HfMoCN (P3m1) was studied in WC, where its volume equals 10.8 Å³ per atom. Within vdW-DF-cx, MnAu2 (I4/mmm) (+1.6% biaxial strain in the (001) plane) is found to have a density of states within about 0.2 eV of the Fermi level of 0.319 states/eV per atom, a mean Fermi velocity of 8.002 10⁵ m/s, a spin polarisation near the Fermi level of -4.94 %, a largest spin moment on one atom of 3.859 μB, an energy relative to the unstrained cell of 4.760 meV/atom and a mean in-plane stress, positive in tension of 2.880 GPa. In experiments on unstrained MnAu2 (CaC2 type, I4/mmm), the ordered moment is 3 μB (for Mn). VO$_{2}$(B) (C2/m) (-3% uniaxial strain along [100]) was studied in DFT (LDA), where its net moment equals 0.32 μB per atom. monoclinic PtHfSe$_{4}$ (P2/m) (+2% biaxial strain in the (100) plane) was studied in PET-OMat-S+D3(BJ) (machine-learned potential), where its volume equals 23.0 Å³ per atom. monoclinic Ga$_{6}$PAs$_{5}$ (Cm) (-2.25% biaxial strain in the (001) plane, other dimensions held) was studied in MACE-MPA-0+D3(BJ) (machine-learned potential), where its energy relative to the unstrained cell equals 14.00 meV/atom and its mean in-plane stress, positive in tension equals -4.661 GPa. CdZnSeS (Pmm2) (-1% biaxial strain in the (001) plane) was studied in DFT-PBE, where its lattice constant a equals 4.034 Å, its lattice constant b equals 4.082 Å, its lattice constant c equals 5.957 Å, its density equals 4.888 g/cm³, its mean distance to the nearest neighbour equals 2.456 Å and its shortest distance from Zn to its first shell of neighbours equals 2.390 Å. Within WC, CuPt-ordered GaInSb$_{2}$ is found to have a volume of 32.2 Å³ per atom. Within rev-vdW-DF2, Ge2SbGaTe5 (P3m1) is found to have an energy of formation of -0.12 eV per atom. Within optB88-vdW, SnReS4 (P-6m2) (+3% uniaxial strain along [1-100]) is found to have a calculated band gap of 0.00 eV. double perovskite TiLa$_{2}$MgO$_{6}$ (+3% uniaxial strain along [100]) was studied in DFT (LDA), where its calculated band gap equals 3.02 eV. Within DFT-PBE, orthorhombic NiCoGeSi (Pmn2$_{1}$) (-1.2% biaxial strain in the (001) plane) (remark: doubtful) is found to have a shortest distance from Co to its first shell of neighbours of 2.338 Å and a longest distance from Co to its first shell of neighbours of 2.813 Å. monoclinic Bi$_{2}$Sb$_{2}$Se$_{3}$Te$_{3}$ (C2/m) was studied in DFT (LDA), where its volume equals 29.7 Å³ per atom. Within DFT (r2SCAN), Cr3MnSe4 (P2/m) (+3.6% uniaxial strain along [100], other dimensions held) is found to have a density of states within about 0.2 eV of the Fermi level of 0.733 states/eV per atom, a spin polarisation near the Fermi level of -21.75 % and a largest spin moment on one atom of 4.115 μB. 4H-Ge (P6$_{3}$/mmc) (+3% biaxial strain in the (0001) plane, other dimensions held) was studied in GFN1-xTB (tight binding), where its energy relative to the unstrained cell equals 20.68 meV/atom and its mean in-plane stress, positive in tension equals 4.149 GPa. Within DFT-PBEsol, orthorhombic GaB$_{3}$As$_{4}$ (Pmm2) is found to have a shear modulus (Hill average) of 90.05 GPa, a Young's modulus (Hill average) of 214.8 GPa, a Poisson's ratio (Hill average) of 0.193, a Vickers hardness (empirical estimate) of 13.60 GPa and a longitudinal speed of sound in a polycrystal of 6.666 km/s. hexagonal Hf$_{2}$S (P6$_{3}$/mmc) (at 8 GPa) was studied in PET-MAD-S 1.6 (machine-learned potential) (remark: without LO-TO splitting), where its top optical phonon equals 344 cm⁻¹. WCu (Pm-3m) was studied in MACE-MPA-0 (machine-learned potential) (remark: without LO-TO splitting), where its top optical phonon equals 206 cm⁻¹. orthorhombic Sn$_{2}$HfSiO$_{8}$ (Cmmm) was studied in DFT-PBEsol, where its hole mass (harmonic mean over directions) equals 1.763 m_e, its shear modulus (Hill average) equals 110.6 GPa, its Young's modulus (Hill average) equals 284.1 GPa, its Poisson's ratio (Hill average) equals 0.284 and its longitudinal speed of sound in a polycrystal equals 7.162 km/s. monoclinic PtVTe$_{4}$ (P2/m) (+1.5% uniaxial strain along [001]) was studied in PBE+D3(BJ), where its net moment equals 0.27 μB per atom. Within DFT-PBE, orthorhombic Rh$_{5}$Ti$_{3}$ (Pbam) (+3.38% shear strain between [100] and [001]) is found to have a calculated band gap of 0.00 eV. mullite-type Al$_{4}$Bi$_{2}$O$_{9}$ (+2% biaxial strain in the (001) plane) was studied in DFT-PBEsol, where its mean electron mass equals 0.57 electron masses. Within hybrid DFT (HSE06), HfZrSe4 (I-4m2) (remark: doubtful: the step to a band edge, which was taken from another method's bands, may not hold here) is found to have a calculated band gap of 0.48 eV. Within LDA+U, cubic WNiCa$_{2}$O$_{6}$ (Fm-3m) (on the lattice of Sr2NiWO6) is found to have a net moment of 0.20 μB per atom. triclinic As$_{5}$P$_{3}$O$_{12}$ (P1) was studied in PBE+D3(BJ), where its energy of formation equals -1.36 eV per atom. Within PBE+D3(BJ), trigonal Ga$_{3}$InSe$_{3}$S (P3m1) (+2.4% biaxial strain in the (0001) plane) is found to have a mean electron mass of 0.08 electron masses. tetragonal AgNaCl$_{2}$ (P4/mmm) was studied in PBE0@PBE, where its calculated smallest direct gap equals 5.322 eV. cubic ZnLa (Pm-3m) was studied in DFT (r2SCAN), where its density of states within about 0.2 eV of the Fermi level equals 1.006 states/eV per atom and its mean Fermi velocity equals 4.058 10⁵ m/s. beta-ZrNCl (at 1.5 GPa) was studied in SevenNet-0+D3(BJ) (machine-learned potential), where its volume equals 17.0 Å³ per atom. When ZrNCl (R-3m) at ambient pressure is measured, the volume is 17.29 Å³/atom (diffraction). cubic PbCsBr$_{3}$ was studied in MACE-MPA-0 (machine-learned potential), where its volume equals 43.5 Å³ per atom. Measurements on it find a volume of 40.45 Å³/atom (diffraction). Within SevenNet-0 (machine-learned potential), monoclinic Al$_{2}$In$_{3}$BAs$_{6}$ (Cm) is found to have an elastic Debye temperature of 248.2 K. tetragonal VF$_{2}$ (P4$_{2}$/mnm) (+1% biaxial strain in the (001) plane, other dimensions held) was studied in mBJ, where its hole mass (harmonic mean over directions) equals 4.707 m_e and its largest spin moment on one atom equals 2.761 μB. Within DFT (r2SCAN), Mg2ScTaO6 (P4/mmm) is found to have a mean electron mass of 0.34 electron masses.